Calculated properties

monoclinic Ir₆TiHfSc₄ [#12], +1% biaxial strain in the (100) plane by HSEsol → density of states within about 0.4 eV of the Fermi level 0.254 states/eV per atom, energy relative to the unstrained cell 3.952 meV/atom, mean in-plane stress, positive in tension 3.835 GPa
trigonal Zn₃MgS₄ [#156] by r2SCAN meta-GGA → computed band gap 2.9 eV [measured: Zn0.75Mg0.25S (alloy, P63mc): band gap = 3.95 eV (film, 300 K, optical transmission)]